monoclinic aluminum orthoniobate, -1.5% strain applied along the [010] axis by r2SCAN -> theoretical band gap 4.1 eV
Te2O2I7Br [P1] by HSE06 -> theoretical band gap 2.1 eV
La3Tl3S3TeSe2 [Cm], +1.8% shear strain between [100] and [010] by HSE06 -> theoretical band gap 2.4 eV
YCuTe2 [R3m] by HSE06 -> theoretical band gap 1.0 eV [experiment: YCuTe2 (low-temperature trigonal, P-3m1): band gap = 0.6 eV (ceramic)]
Zn2Si2PAs3 [C2], (001) biaxial strain, ε = +2% by GW (G0W0 from r2SCAN) -> theoretical band gap 1.7 eV
KPtF6 [R-3] by HSE12 -> theoretical band gap 0.0 eV
C2GeSi9 [P3m1] by HSE06 -> theoretical band gap 0.0 eV
B4P2BiSb [P-4m2] by r2SCAN -> theoretical band gap 0.3 eV
HgBeS2 [Cm], (001) biaxial strain, ε_∥ = +1.5%, ε_⊥ = 0 by PBEsol -> theoretical band gap 1.1 eV
Nb4B2SnGe [P-6m2] by HSEsol -> theoretical band gap 0.0 eV
CdGaSbTe [R3m] by mBJ -> theoretical band gap 0.7 eV
Mg2CdZnO4 [R-3m], at 15 GPa by LDA -> theoretical band gap 2.4 eV